Relaxed structures from a DFT study of interstitial Zn in Bi2Se3 (R-3m)

They can include metastable forms and reference structures, such as a clean host or a free molecule. Learned potentials proposed many of the starting structures, and made any amorphous part.

A periodic cell (Bi20Se30Zn, charge +2), relaxed in r2SCAN+rVV10 with forces of up to 0.12 eV/Å left:
51
Lattice="-10.3616 3.5894 0 -4.1447 -4.7858 -9.76 -6.217 -5.9823 9.76" pbc="T T T"
Bi -12.412 -2.488 -7.935
Bi -8.303 -2.384 -7.832
Se -10.358 -3.576 -6.291
Se -14.458 -3.549 -6.3
Se -6.198 -3.535 -6.305
Se -12.443 0.075 -6.344
Se -16.61 -4.788 -3.54
Se -12.457 -4.759 -3.525
Se -8.293 -4.786 -3.548
Se -14.532 -1.184 -3.497
Se -10.343 -1.187 -3.499
Se -6.227 -1.216 -3.482
Bi -18.664 -5.96 -1.955
Bi -6.264 -5.979 -2.008
Bi -14.535 -5.945 -2.006
Bi -10.383 -5.946 -1.969
Bi -12.44 -2.361 -1.992
Bi -8.302 -2.423 -1.983
Bi -10.189 1.145 -1.869
Bi -4.272 -2.44 -1.843
Se -8.308 -7.159 -0.064
Se -16.579 -7.177 -0.04
Se -12.451 -7.096 -0.011
Se -14.471 -3.559 0.01
Se -6.229 -3.604 -0.001
Se -10.382 -3.544 -0.017
Se -12.464 -0.006 0.045
Se -8.229 -0.002 0.034
Se -4.142 0.014 0.003
Bi -10.413 -8.383 1.799
Bi -16.567 -4.801 1.788
Bi -12.541 -4.678 1.836
Bi -8.327 -4.714 1.827
Bi -2.039 -1.158 1.94
Bi -14.388 -1.096 1.854
Bi -10.332 -1.193 1.963
Bi -6.149 -1.207 1.978
Se -10.313 -5.988 3.445
Se -6.298 -5.993 3.417
Se -14.535 -5.92 3.415
Se -12.434 -2.351 3.468
Se -8.265 -2.392 3.476
Se -4.083 -2.366 3.508
Zn -8.292 -7.158 4.249
Se -10.346 -3.572 6.248
Se -14.501 -3.618 6.281
Se -6.239 -3.569 6.275
Se -8.268 -7.178 6.618
Bi -12.372 -4.782 7.804
Bi -8.296 -4.624 7.914
Se -16.569 -2.393 9.75

A periodic cell (Bi20Se30Zn, charge +1, atomic moments summing to 0.7 μB), relaxed in r2SCAN+rVV10:
51
Lattice="-10.3616 3.5894 0 -4.1447 -4.7858 -9.76 -6.217 -5.9823 9.76" pbc="T T T"
Bi -12.508 -2.397 -7.798
Bi -8.541 -2.236 -7.696
Se -6.214 -3.581 -6.563
Se -14.468 -3.677 -6.192
Se -10.441 -3.567 -6.196
Se -12.348 -0.004 -6.211
Se -16.566 -4.766 -3.459
Se -12.426 -4.819 -3.462
Se -8.248 -4.753 -3.478
Se -14.508 -1.207 -3.491
Se -6.227 -1.211 -3.462
Se -10.351 -1.23 -3.448
Bi -14.531 -5.986 -1.922
Bi -10.328 -5.964 -1.947
Bi -6.189 -5.954 -1.927
Bi -18.665 -5.945 -1.939
Bi -12.43 -2.413 -1.925
Bi -8.277 -2.388 -1.887
Bi -4.144 -2.406 -1.925
Bi -10.373 1.179 -1.918
Se -10.365 -10.758 -0.008
Se -16.627 -7.157 0.02
Se -12.409 -7.166 -0.002
Se -8.257 -7.157 0.021
Se -14.484 -3.621 0.025
Se -10.381 -3.621 0.016
Se -6.194 -3.555 0.032
Se -12.44 -0.038 0.016
Se -8.289 0.021 0.034
Se -4.148 0.001 0.006
Zn -12.442 -9.556 0.561
Bi -16.545 -4.738 1.935
Bi -8.237 -4.737 1.922
Bi -10.339 -1.262 1.929
Bi -14.511 -1.25 1.933
Bi -12.411 -4.804 1.976
Bi -6.199 -1.176 1.963
Bi -10.107 -8.227 2.062
Bi -2.071 -1.486 2.063
Se -6.218 -5.961 3.506
Se -4.174 -2.451 3.548
Se -12.441 -2.393 3.482
Se -8.274 -2.382 3.495
Se -14.529 -5.897 3.581
Se -10.296 -5.892 3.564
Se -8.304 -7.316 6.186
Se -10.509 -3.535 6.18
Se -6.111 -3.526 6.16
Se -14.541 -3.585 6.31
Bi -8.309 -4.778 7.312
Bi -12.47 -4.783 7.845

A periodic cell (Bi20Se30Zn), relaxed in r2SCAN+rVV10:
51
Lattice="-10.3616 3.5894 0 -4.1447 -4.7858 -9.76 -6.217 -5.9823 9.76" pbc="T T T"
Bi -12.411 -2.357 -7.858
Bi -8.303 -2.395 -7.848
Se -14.599 -3.553 -6.379
Se -6.212 -3.715 -6.311
Se -10.346 -3.549 -6.272
Se -12.405 0.001 -6.266
Zn -6.128 -6.068 -4.888
Se -12.426 -4.838 -3.478
Se -10.309 -1.237 -3.487
Se -6.203 -1.166 -3.488
Se -8.163 -4.839 -3.387
Se -16.557 -4.688 -3.422
Se -14.586 -1.28 -3.428
Bi -18.67 -5.968 -1.95
Bi -12.402 -2.458 -1.97
Bi -14.455 -5.995 -1.882
Bi -10.343 -6.02 -1.908
Bi -8.255 -2.352 -1.9
Bi -4.161 -2.364 -1.945
Bi -10.372 1.168 -1.943
Bi -6.206 -5.973 -1.608
Se -12.397 -7.206 -0.048
Se -10.323 -3.589 -0.023
Se -12.455 -0.05 -0.046
Se -8.312 -0.016 0.041
Se -4.21 -0.008 -0.036
Se -16.582 -7.164 0.064
Se -8.296 -7.208 0.064
Se -14.425 -3.59 0.055
Se -6.184 -3.553 0.065
Bi -2.072 -1.21 1.615
Bi -12.384 -4.838 1.948
Bi -10.381 -1.268 1.896
Bi -10.332 -8.408 1.982
Bi -16.543 -4.776 1.96
Bi -8.266 -4.781 1.963
Bi -14.476 -1.228 1.971
Bi -6.235 -1.146 1.981
Se -4.04 -2.317 3.445
Se -14.451 -5.999 3.475
Se -10.326 -6.003 3.508
Se -6.198 -5.956 3.514
Se -12.429 -2.437 3.498
Se -8.33 -2.372 3.495
Se -8.296 -7.22 6.266
Se -14.532 -3.581 6.271
Se -10.403 -3.582 6.307
Se -6.222 -3.607 6.282
Bi -8.307 -4.802 7.814
Bi -12.477 -4.75 7.826
Se -16.553 -2.378 9.706

A periodic cell (Bi20Se30Zn), relaxed in r2SCAN+rVV10:
51
Lattice="-10.3616 3.5894 0 -4.1447 -4.7858 -9.76 -6.217 -5.9823 9.76" pbc="T T T"
Bi -12.442 -2.409 -7.762
Bi -8.292 -2.379 -7.709
Se -14.492 -3.589 -6.196
Se -10.374 -3.564 -6.189
Se -6.202 -3.585 -6.178
Se -12.421 -0.05 -6.228
Se -2.095 -1.64 -3.559
Se -16.545 -4.762 -3.369
Se -12.422 -4.81 -3.407
Se -8.281 -4.753 -3.388
Se -14.533 -1.234 -3.385
Se -10.351 -1.224 -3.381
Se -6.208 -1.196 -3.41
Bi -10.33 -5.978 -1.855
Bi -4.154 -2.41 -1.851
Bi -18.64 -5.966 -1.836
Bi -14.51 -5.991 -1.845
Bi -6.227 -5.974 -1.829
Bi -12.438 -2.413 -1.846
Bi -8.278 -2.375 -1.835
Bi -10.383 1.179 -1.84
Se -10.395 -10.72 0.037
Se -4.087 0.044 0.038
Se -16.546 -7.188 0.087
Se -12.416 -7.244 0.064
Se -8.291 -7.185 0.104
Se -14.512 -3.582 0.092
Se -10.367 -3.583 0.079
Se -6.235 -3.569 0.097
Se -12.455 -0.003 0.093
Se -8.29 -0.009 0.081
Bi -10.345 -8.386 2.036
Bi -16.571 -4.811 1.992
Bi -12.447 -4.786 2.02
Bi -8.277 -4.777 1.965
Bi -14.516 -1.19 1.968
Bi -10.368 -1.186 1.966
Bi -6.192 -1.17 2.006
Bi -2.054 -1.207 2.023
Se -10.367 -5.964 3.542
Se -6.223 -5.996 3.531
Se -12.472 -2.369 3.504
Se -8.271 -2.351 3.522
Se -4.107 -2.341 3.53
Se -14.5 -5.966 3.584
Bi -8.278 -4.789 6.234
Se -10.751 -3.373 6.181
Se -5.805 -3.382 6.189
Se -14.564 -3.597 6.37
Bi -12.452 -4.763 7.903
Zn -8.282 -4.779 8.884

A periodic cell (Bi38Se57Zn, charge +2), relaxed in r2SCAN+rVV10:
96
Lattice="-4.1447 9.5717 -9.76 -14.5063 3.5894 0 -4.1447 11.9646 9.76" pbc="T T T"
Se -18.638 13.18 -9.723
Bi -6.202 8.392 -7.8
Bi -16.573 11.98 -7.797
Bi -12.459 11.954 -7.811
Bi -8.272 11.966 -7.778
Se -16.573 14.376 -6.255
Se -12.432 14.365 -6.294
Se -8.313 14.381 -6.275
Se -4.137 7.187 -6.247
Se -14.504 10.77 -6.238
Se -10.362 10.799 -6.235
Se -6.201 10.784 -6.239
Se -10.372 5.984 -3.501
Se -6.224 5.983 -3.523
Se -16.575 9.588 -3.509
Se -12.437 9.595 -3.512
Se -8.302 9.587 -3.521
Se -4.145 9.586 -3.519
Se -14.516 13.184 -3.523
Se -10.38 13.201 -3.514
Se -6.218 13.179 -3.527
Se -16.568 16.778 -3.52
Se -12.45 16.795 -3.483
Se -8.273 16.785 -3.478
Bi -8.299 4.79 -1.968
Bi -4.149 4.82 -1.98
Bi -10.372 8.383 -1.966
Bi -6.227 8.393 -1.982
Bi -16.585 11.972 -1.958
Bi -12.447 11.987 -1.97
Bi -8.304 11.985 -1.982
Bi -18.667 15.56 -1.969
Bi -14.544 15.569 -2.003
Bi -10.356 15.592 -1.957
Bi -6.203 15.552 -1.963
Bi -16.607 19.182 -1.951
Bi -12.434 4.8 -1.913
Bi -14.489 8.42 -1.928
Bi -12.513 19.106 -1.811
Bi -8.137 19.089 -1.787
Se -6.222 10.787 -0.06
Se -10.355 3.592 0.001
Se -6.213 3.624 0.036
Se -2.075 3.651 0.025
Se -12.438 7.2 -0.004
Se -8.294 7.178 -0.027
Se -4.149 7.188 -0.022
Se -14.521 10.803 -0.006
Se -10.384 10.798 -0.033
Se -16.578 14.387 -0.015
Se -12.423 14.376 0.031
Se -8.306 14.385 -0.025
Se -18.635 17.962 -0.007
Se -10.375 17.954 0.03
Se -20.678 21.521 0.029
Se -16.563 21.538 0.009
Se -12.445 21.55 0.036
Se -14.559 17.929 0.064
Bi -6.232 5.868 1.825
Bi -8.369 9.549 1.783
Bi -4.121 9.559 1.784
Bi -10.49 13.233 1.81
Bi -6.233 13.239 1.792
Bi -10.377 5.988 1.923
Bi -12.468 9.589 1.923
Bi -14.537 13.178 1.945
Bi -16.499 16.802 1.88
Bi -14.498 6.002 1.959
Bi -16.584 9.615 1.967
Bi -12.414 16.79 1.995
Bi -8.289 16.765 1.96
Bi -18.615 20.337 1.981
Bi -14.487 20.391 1.982
Se -10.365 8.401 3.449
Se -6.238 8.456 3.431
Se -8.254 11.949 3.429
Se -14.51 8.409 3.507
Se -16.617 12.004 3.484
Se -12.446 12 3.467
Se -18.735 15.53 3.453
Se -10.363 15.545 3.493
Se -6.215 15.542 3.477
Se -14.521 15.577 3.501
Se -16.56 19.136 3.515
Se -12.423 19.175 3.532
Zn -6.262 10.781 4.255
Se -14.498 10.789 6.253
Se -10.347 10.779 6.286
Se -16.573 14.354 6.302
Se -12.414 14.357 6.263
Se -8.268 14.365 6.29
Se -18.663 17.968 6.301
Se -6.216 10.78 6.617
Bi -10.344 13.145 7.822
Bi -14.467 13.184 7.838
Bi -6.2 13.337 7.971

A periodic cell (Bi38Se57Zn), relaxed in r2SCAN+rVV10:
96
Lattice="-4.1447 9.5717 -9.76 -14.5063 3.5894 0 -4.1447 11.9646 9.76" pbc="T T T"
Bi -16.613 11.974 -7.855
Bi -8.281 11.982 -7.858
Bi -12.454 11.973 -7.842
Se -4.153 7.189 -6.267
Se -14.569 10.799 -6.314
Se -10.369 10.785 -6.297
Se -6.153 10.814 -6.332
Se -16.588 14.37 -6.272
Se -12.436 14.356 -6.252
Se -8.305 14.368 -6.28
Se -12.819 9.796 -3.666
Se -7.888 9.81 -3.66
Bi -10.353 8.382 -3.624
Se -6.24 5.996 -3.488
Se -16.621 9.564 -3.474
Se -4.104 9.57 -3.466
Se -10.356 13.146 -3.48
Se -14.508 13.196 -3.465
Se -6.205 13.202 -3.47
Se -12.428 16.748 -3.48
Se -8.293 16.744 -3.488
Se -16.572 16.76 -3.486
Bi -12.435 4.769 -1.933
Bi -8.305 4.774 -1.929
Bi -4.173 4.794 -1.929
Bi -14.521 8.392 -1.937
Bi -6.205 8.4 -1.926
Bi -16.571 11.961 -1.919
Bi -12.446 11.962 -1.928
Bi -8.259 11.972 -1.92
Bi -10.355 15.543 -1.926
Bi -18.64 15.566 -1.928
Bi -14.502 15.57 -1.923
Bi -6.217 15.57 -1.921
Bi -12.431 19.147 -1.927
Bi -8.31 19.137 -1.931
Bi -16.577 19.151 -1.928
Zn -10.346 8.384 -0.963
Se -12.359 7.22 -0.052
Se -10.371 3.597 0.006
Se -6.226 3.584 0.02
Se -2.091 3.592 -0.008
Se -8.33 7.217 -0.03
Se -4.136 7.175 0.019
Se -14.495 10.732 0.005
Se -10.35 10.71 -0.026
Se -6.207 10.776 0.018
Se -16.586 14.354 0.002
Se -12.429 14.361 0.007
Se -8.289 14.374 0.023
Se -18.657 17.95 0.007
Se -10.376 17.939 0.013
Se -14.513 17.959 0.011
Se -16.59 21.541 0.007
Se -12.432 21.534 0.006
Se -20.743 21.55 0.01
Bi -14.485 6.007 1.905
Bi -16.588 9.576 1.925
Bi -4.142 9.568 1.941
Bi -14.512 13.137 1.901
Bi -6.216 13.17 1.941
Bi -16.591 16.733 1.924
Bi -12.441 16.726 1.915
Bi -8.301 16.749 1.942
Bi -14.507 20.341 1.909
Bi -10.347 20.347 1.918
Bi -18.682 20.35 1.923
Bi -10.366 5.969 1.974
Bi -6.229 5.984 1.956
Bi -12.449 9.576 1.973
Bi -8.273 9.579 1.972
Bi -10.362 13.147 1.958
Se -14.52 15.492 3.444
Se -14.508 8.372 3.496
Se -10.355 8.377 3.509
Se -6.212 8.373 3.509
Se -16.576 11.959 3.488
Se -12.439 11.967 3.501
Se -8.288 11.97 3.509
Se -10.375 15.533 3.488
Se -18.654 15.553 3.496
Se -6.226 15.561 3.5
Se -16.6 19.142 3.464
Se -12.434 19.136 3.465
Se -14.515 17.501 6.101
Se -14.506 10.772 6.277
Se -10.362 10.767 6.277
Se -6.227 10.77 6.267
Se -16.61 14.327 6.287
Se -12.418 14.334 6.295
Se -8.306 14.368 6.268
Se -18.646 17.948 6.261
Bi -14.512 13.16 7.835
Bi -10.352 13.157 7.84
Bi -6.215 13.177 7.814
Se -4.184 11.969 9.741

A periodic cell (Bi20Se30Zn, charge +2), relaxed in r2SCAN+rVV10 with forces of up to 0.11 eV/Å left:
51
Lattice="-10.3616 3.5894 0 -4.1447 -4.7858 -9.76 -6.217 -5.9823 9.76" pbc="T T T"
Bi -12.468 -2.427 -7.863
Bi -8.335 -2.325 -7.827
Se -12.556 0.072 -6.356
Se -14.473 -3.617 -6.259
Se -10.376 -3.552 -6.287
Se -6.085 -3.498 -6.335
Zn -4.149 -2.4 -4.887
Se -16.612 -4.773 -3.522
Se -12.447 -4.766 -3.502
Se -8.305 -4.799 -3.516
Se -10.334 -1.254 -3.479
Se -6.087 -1.268 -3.411
Se -14.479 -1.084 -3.434
Bi -18.671 -5.99 -1.978
Bi -10.39 -5.987 -1.98
Bi -6.247 -5.955 -1.982
Bi -14.545 -5.936 -1.979
Bi -8.282 -2.461 -1.905
Bi -12.374 -2.397 -1.921
Bi -10.31 1.13 -1.942
Bi -4.128 -2.391 -1.617
Se -12.484 -7.169 -0.074
Se -8.243 -7.137 -0.068
Se -10.376 3.543 -0.058
Se -16.569 -7.191 0.011
Se -14.519 -3.586 0.038
Se -10.342 -3.594 -0.044
Se -8.289 0.012 -0.016
Se -6.255 -3.632 0.061
Se -12.376 -0.012 0.067
Se -4.12 0.046 0.051
Bi -10.371 -8.378 1.608
Bi -12.487 -4.786 1.915
Bi -16.578 -4.717 1.9
Bi -8.251 -4.815 1.974
Bi -14.469 -1.193 1.975
Bi -10.317 -1.245 1.972
Bi -6.189 -1.187 1.97
Bi -2.006 -1.232 1.959
Se -10.38 -6.096 3.428
Se -6.194 -5.967 3.51
Se -14.528 -5.926 3.473
Se -12.412 -2.415 3.495
Se -8.247 -2.407 3.511
Se -4.113 -2.356 3.502
Se -8.413 -7.273 6.325
Se -14.484 -3.626 6.28
Se -10.386 -3.564 6.251
Se -6.241 -3.626 6.251
Bi -8.347 -4.756 7.793
Bi -12.391 -4.751 7.856

A periodic cell (Bi20Se30Zn, charge +2), relaxed in r2SCAN+rVV10:
51
Lattice="-10.3616 3.5894 0 -4.1447 -4.7858 -9.76 -6.217 -5.9823 9.76" pbc="T T T"
Bi -12.401 -2.377 -7.741
Bi -8.223 -2.422 -7.748
Se -14.461 -3.603 -6.203
Se -10.338 -3.553 -6.209
Se -6.186 -3.612 -6.205
Se -12.444 0.039 -6.231
Se -16.604 -4.76 -3.481
Se -12.455 -4.818 -3.479
Se -8.322 -4.775 -3.497
Se -14.52 -1.173 -3.47
Se -10.371 -1.197 -3.488
Se -6.203 -1.111 -3.393
Bi -8.313 -2.373 -1.954
Bi -14.565 -5.954 -1.939
Bi -10.377 -5.988 -1.943
Bi -6.257 -5.937 -1.948
Bi -12.46 -2.4 -1.949
Bi -4.122 -2.393 -1.889
Bi -10.391 1.117 -1.855
Bi -18.606 -5.933 -1.849
Se -10.373 -10.743 0.022
Se -12.45 -7.221 -0.011
Se -8.278 -7.19 0.047
Se -14.561 -3.582 -0.044
Se -10.321 -3.558 -0.018
Se -12.407 -0.005 0.006
Se -16.551 -7.144 0.088
Se -6.242 -3.579 0.073
Se -8.325 -0.034 0.097
Se -4.09 0.001 0.118
Bi -12.435 -4.793 1.631
Bi -14.601 -1.189 1.935
Bi -10.394 -8.398 1.953
Bi -16.611 -4.732 1.985
Bi -8.307 -4.732 1.963
Bi -10.294 -1.206 1.986
Bi -6.184 -1.199 2.026
Bi -2.024 -1.243 2.022
Se -12.461 -2.454 3.426
Se -14.375 -5.883 3.488
Se -10.487 -5.9 3.463
Se -6.239 -5.945 3.533
Se -4.128 -2.422 3.539
Se -8.276 -2.391 3.564
Zn -12.512 -4.545 4.887
Se -8.278 -7.226 6.314
Se -6.19 -3.628 6.316
Se -10.488 -3.68 6.351
Se -14.393 -3.649 6.396
Bi -8.219 -4.861 7.868
Bi -12.407 -4.792 8.177

A periodic cell (Bi20Se30Zn, charge +2), relaxed in r2SCAN+rVV10 with forces of up to 0.11 eV/Å left:
51
Lattice="-10.3616 3.5894 0 -4.1447 -4.7858 -9.76 -6.217 -5.9823 9.76" pbc="T T T"
Se -4.189 -4.825 -9.675
Bi -12.409 -2.402 -7.75
Bi -8.243 -2.449 -7.757
Se -14.497 -3.592 -6.216
Se -10.352 -3.629 -6.244
Se -6.169 -3.602 -6.228
Se -12.414 0.035 -6.232
Se -16.767 -4.892 -3.462
Se -12.408 -4.826 -3.458
Se -8.322 -4.765 -3.496
Se -14.527 -1.243 -3.497
Se -10.394 -1.195 -3.512
Se -6.237 -1.181 -3.489
Bi -6.285 -5.974 -1.97
Bi -12.453 -2.402 -1.96
Bi -8.324 -2.358 -1.96
Bi -4.178 -2.42 -1.96
Bi -10.394 1.207 -1.978
Bi -14.442 -6.064 -1.92
Bi -10.324 -5.91 -1.837
Bi -18.632 -6.008 -1.613
Se -6.268 -3.608 -0.062
Se -12.47 -7.164 -0.022
Se -14.526 -3.635 -0.026
Se -10.341 -3.591 0.048
Se -12.4 0.025 -0.036
Se -8.315 0.022 0.032
Se -4.138 -0.027 -0.003
Se -16.532 -7.161 0.103
Se -8.257 -7.147 0.072
Bi -14.489 -1.221 1.629
Bi -12.45 -4.805 1.933
Bi -10.392 -1.165 1.948
Bi -6.335 -1.19 1.9
Bi -1.984 -1.197 1.944
Bi -10.319 -8.357 1.996
Bi -16.503 -4.828 1.984
Bi -8.307 -4.736 1.981
Se -4.182 -2.42 3.371
Se -12.52 -2.343 3.431
Se -14.471 -6.015 3.531
Se -10.368 -5.949 3.514
Se -6.064 -5.867 3.5
Se -8.318 -2.354 3.522
Zn -14.778 -0.768 4.885
Se -8.316 -7.192 6.254
Se -10.356 -3.643 6.295
Se -6.179 -3.617 6.447
Se -14.501 -3.525 6.351
Bi -12.436 -4.803 7.845
Bi -8.375 -4.89 7.912

A periodic cell (Bi20Se30Zn), relaxed in r2SCAN+rVV10:
51
Lattice="-10.3616 3.5894 0 -4.1447 -4.7858 -9.76 -6.217 -5.9823 9.76" pbc="T T T"
Se -14.471 -1.201 -9.741
Bi -12.421 -2.428 -7.815
Bi -8.286 -2.394 -7.816
Se -10.353 -3.557 -6.253
Se -6.238 -3.587 -6.256
Se -14.487 -3.561 -6.247
Se -12.444 -0.036 -6.216
Se -8.319 -4.818 -3.649
Se -16.534 -4.814 -3.493
Se -12.474 -4.787 -3.479
Se -14.585 -1.167 -3.54
Se -6.237 -1.204 -3.477
Se -10.399 -1.212 -3.445
Bi -10.388 -5.986 -2.064
Bi -6.23 -6.001 -2.057
Bi -18.639 -6.051 -2.008
Bi -8.298 -2.437 -2.049
Bi -4.074 -2.318 -1.994
Bi -12.53 -2.353 -1.947
Bi -14.487 -5.984 -1.818
Bi -10.331 1.179 -1.834
Se -8.312 -7.431 -0.004
Se -16.588 -7.178 0.009
Se -12.398 -7.142 0.03
Se -14.575 -3.572 0.044
Se -8.255 -0.09 0.032
Se -12.396 0 0.028
Se -4.103 -0.011 0.001
Se -10.737 -3.479 0.061
Se -5.803 -3.472 0.063
Bi -8.262 -4.71 0.443
Bi -2.036 -1.203 1.942
Bi -10.332 -8.374 2.032
Bi -16.583 -4.788 2.019
Bi -14.463 -1.223 2.047
Bi -10.353 -1.231 2.008
Bi -6.168 -1.235 2.02
Bi -12.429 -4.784 2.075
Zn -8.249 -4.829 3.141
Se -14.563 -6.045 3.549
Se -8.24 -2.377 3.547
Se -10.361 -6.005 3.592
Se -6.148 -6.004 3.595
Se -12.343 -2.41 3.619
Se -4.073 -2.393 3.551
Se -8.169 -7.143 6.295
Se -14.472 -3.677 6.295
Se -6.225 -3.599 6.255
Se -10.341 -3.6 6.364
Bi -12.423 -4.795 7.906
Bi -8.27 -4.766 7.916

A periodic cell (Bi20Se30Zn, charge +2), relaxed in HSE06:
51
Lattice="-10.3616 3.5894 0 -4.1447 -4.7858 -9.76 -6.217 -5.9823 9.76" pbc="T T T"
Bi -12.412 -2.504 -7.939
Bi -8.301 -2.388 -7.839
Se -12.443 0.079 -6.364
Se -14.463 -3.563 -6.322
Se -10.353 -3.585 -6.315
Se -6.197 -3.537 -6.333
Se -16.606 -4.779 -3.509
Se -12.456 -4.757 -3.5
Se -8.289 -4.777 -3.514
Se -14.532 -1.181 -3.472
Se -10.337 -1.179 -3.478
Se -6.227 -1.208 -3.462
Bi -6.267 -5.974 -1.997
Bi -14.535 -5.945 -2.002
Bi -10.385 -5.946 -1.96
Bi -12.44 -2.359 -1.99
Bi -8.302 -2.419 -1.979
Bi -18.669 -5.954 -1.946
Bi -10.193 1.153 -1.863
Bi -4.281 -2.437 -1.837
Se -8.307 -7.157 -0.067
Se -20.71 -7.176 -0.006
Se -16.582 -7.178 -0.039
Se -12.449 -7.103 -0.017
Se -14.461 -3.563 0.017
Se -6.221 -3.6 -0.005
Se -10.384 -3.547 -0.02
Se -8.238 0.014 0.039
Se -4.143 0.014 0.003
Se -12.475 -0.013 0.054
Bi -10.409 -8.385 1.788
Bi -16.567 -4.807 1.778
Bi -12.552 -4.68 1.824
Bi -8.319 -4.719 1.812
Bi -14.376 -1.088 1.844
Bi -2.033 -1.156 1.933
Bi -10.33 -1.202 1.96
Bi -6.147 -1.209 1.97
Se -10.305 -5.993 3.42
Se -6.299 -6.005 3.398
Se -14.538 -5.924 3.391
Se -12.438 -2.354 3.44
Se -8.266 -2.399 3.453
Se -4.083 -2.365 3.477
Zn -8.292 -7.158 4.26
Se -14.507 -3.622 6.301
Se -10.347 -3.57 6.274
Se -6.244 -3.562 6.296
Se -8.272 -7.175 6.634
Bi -12.373 -4.777 7.814
Bi -8.296 -4.62 7.921

A periodic cell (Bi20Se30Zn), relaxed in HSE06:
51
Lattice="-10.3616 3.5894 0 -4.1447 -4.7858 -9.76 -6.217 -5.9823 9.76" pbc="T T T"
Bi -12.434 -2.4 -7.764
Bi -8.284 -2.384 -7.726
Se -12.426 -0.035 -6.258
Se -14.492 -3.58 -6.244
Se -10.37 -3.561 -6.234
Se -6.202 -3.589 -6.214
Se -2.1 -1.63 -3.544
Se -12.425 -4.816 -3.358
Se -8.281 -4.756 -3.353
Se -10.354 -1.233 -3.352
Se -6.212 -1.199 -3.36
Se -16.543 -4.755 -3.34
Se -14.529 -1.229 -3.349
Bi -14.527 -5.994 -1.838
Bi -10.324 -5.981 -1.848
Bi -6.225 -5.972 -1.824
Bi -18.641 -5.945 -1.837
Bi -12.435 -2.408 -1.837
Bi -8.283 -2.382 -1.823
Bi -4.141 -2.411 -1.838
Bi -10.397 1.174 -1.842
Se -10.385 -10.724 0.027
Se -4.098 0.039 0.036
Se -16.551 -7.181 0.088
Se -12.416 -7.231 0.058
Se -8.291 -7.184 0.105
Se -14.513 -3.583 0.1
Se -10.37 -3.583 0.087
Se -6.236 -3.573 0.104
Se -12.454 -0.011 0.101
Se -8.29 -0.008 0.09
Bi -10.348 -8.383 2.023
Bi -16.572 -4.808 1.983
Bi -12.436 -4.784 2.018
Bi -8.274 -4.779 1.958
Bi -14.506 -1.2 1.964
Bi -10.358 -1.197 1.961
Bi -6.192 -1.181 2.005
Bi -2.062 -1.209 2.01
Se -14.502 -5.97 3.538
Se -10.358 -5.968 3.517
Se -6.23 -5.991 3.501
Se -12.464 -2.382 3.481
Se -8.265 -2.363 3.495
Se -4.106 -2.346 3.503
Bi -8.283 -4.784 6.235
Se -10.748 -3.376 6.196
Se -5.816 -3.374 6.201
Se -14.567 -3.597 6.415
Bi -12.451 -4.753 7.911
Zn -8.286 -4.776 8.899

A periodic cell (Bi20Se30Zn, charge +1, net moment 1 μB), relaxed in HSE06:
51
Lattice="-10.3616 3.5894 0 -4.1447 -4.7858 -9.76 -6.217 -5.9823 9.76" pbc="T T T"
Bi -12.41 -2.497 -7.948
Bi -8.298 -2.387 -7.852
Se -12.441 0.085 -6.378
Se -14.453 -3.561 -6.339
Se -10.351 -3.581 -6.334
Se -6.196 -3.538 -6.349
Se -16.6 -4.783 -3.493
Se -8.281 -4.776 -3.495
Se -12.446 -4.749 -3.484
Se -14.521 -1.171 -3.457
Se -10.34 -1.178 -3.466
Se -6.225 -1.207 -3.447
Bi -6.261 -5.971 -1.994
Bi -14.537 -5.942 -1.996
Bi -10.382 -5.942 -1.957
Bi -12.437 -2.354 -1.98
Bi -8.301 -2.407 -1.967
Bi -18.668 -5.958 -1.944
Bi -4.276 -2.433 -1.819
Bi -10.211 1.143 -1.845
Se -8.3 -7.157 -0.069
Se -20.704 -7.176 -0.009
Se -16.575 -7.174 -0.043
Se -12.441 -7.1 -0.019
Se -14.463 -3.562 0.01
Se -10.386 -3.553 -0.018
Se -6.234 -3.609 -0.006
Se -8.237 0.004 0.038
Se -4.137 0.013 0.006
Se -12.471 -0.01 0.059
Bi -10.413 -8.385 1.773
Bi -16.565 -4.805 1.768
Bi -12.553 -4.678 1.817
Bi -8.323 -4.72 1.803
Bi -14.39 -1.094 1.845
Bi -2.028 -1.159 1.923
Bi -10.329 -1.198 1.953
Bi -6.151 -1.209 1.964
Se -10.316 -5.996 3.403
Se -6.308 -6.007 3.393
Se -14.539 -5.928 3.375
Se -12.446 -2.354 3.424
Se -8.268 -2.395 3.436
Se -4.081 -2.369 3.457
Zn -8.303 -7.158 4.258
Se -14.509 -3.63 6.33
Se -10.347 -3.572 6.296
Se -6.238 -3.566 6.314
Se -8.282 -7.181 6.638
Bi -12.382 -4.782 7.825
Bi -8.298 -4.626 7.927

A periodic cell (Bi20Se30Zn, charge +1, net moment 1 μB), relaxed in HSE06:
51
Lattice="-10.3616 3.5894 0 -4.1447 -4.7858 -9.76 -6.217 -5.9823 9.76" pbc="T T T"
Bi -12.509 -2.391 -7.814
Bi -8.542 -2.24 -7.709
Se -6.213 -3.583 -6.592
Se -14.468 -3.677 -6.239
Se -10.447 -3.565 -6.245
Se -12.342 0.005 -6.247
Se -16.568 -4.764 -3.407
Se -12.427 -4.819 -3.412
Se -8.257 -4.764 -3.417
Se -14.504 -1.21 -3.43
Se -10.362 -1.226 -3.407
Se -6.229 -1.202 -3.401
Bi -14.535 -5.986 -1.907
Bi -10.337 -5.967 -1.928
Bi -6.19 -5.95 -1.915
Bi -18.67 -5.943 -1.924
Bi -12.428 -2.414 -1.908
Bi -8.285 -2.387 -1.882
Bi -4.147 -2.404 -1.91
Bi -10.382 1.181 -1.903
Se -16.625 -7.158 0.023
Se -12.41 -7.164 -0.006
Se -8.254 -7.155 0.024
Se -14.486 -3.616 0.028
Se -10.381 -3.616 0.018
Se -6.199 -3.556 0.031
Se -12.44 -0.041 0.016
Se -8.286 0.017 0.037
Se -4.15 0.001 -0.001
Zn -12.439 -9.558 0.555
Bi -16.544 -4.739 1.918
Bi -8.232 -4.732 1.905
Bi -14.503 -1.253 1.919
Bi -10.338 -1.267 1.916
Bi -6.188 -1.18 1.947
Bi -10.101 -8.228 2.048
Bi -12.409 -4.808 1.957
Bi -2.075 -1.494 2.047
Se -12.434 -2.404 3.438
Se -8.268 -2.382 3.448
Se -6.217 -5.96 3.452
Se -14.533 -5.897 3.532
Se -10.288 -5.89 3.517
Se -4.173 -2.459 3.515
Se -8.312 -7.311 6.216
Se -10.505 -3.536 6.206
Se -6.108 -3.521 6.188
Se -14.543 -3.591 6.362
Bi -8.306 -4.773 7.314
Bi -12.467 -4.773 7.861
Se -6.214 -5.975 9.75
